Ca(SCN)2 (C2/c) | HSE06 | volume per atom: 17.7 A^3/atom; vs measured: volume = 17.37 Å³/atom (diffraction)
TaSe2S (P21/m) | r2SCAN+rVV10 | magnetic moment: 0.00 Bohr magnetons per atom
SrCo2Ge2O7 (Cmcm, orthorhombic) | r2SCAN | ΔHf: -1.87 eV/atom
CsAgZnTe2 (P2_1/c, monoclinic), temperature: 300 | Boltzmann equation in r2SCAN+rVV10 | BTE-calculated mean phonon thermal conductivity κph at 300 K using the r²SCAN functional: 0.47 W m⁻¹ K⁻¹ | 300 K lattice thermal conductivity (LTC) in the lowest-κ direction from r2SCAN Boltzmann transport calculations: 0.42 W m⁻¹ K⁻¹ | highest-to-lowest directional ratio of lattice thermal conductivity κl at 300 K obtained by solving the BTE with r2SCAN force constants: 1.26 | mean phonon Γ/ω (r2SCAN+vdW, 300 K): 5.0 % | proportion of κ_lat due to interband phonon tunnelling at 300 K (r2SCAN with vdW interactions): 35 %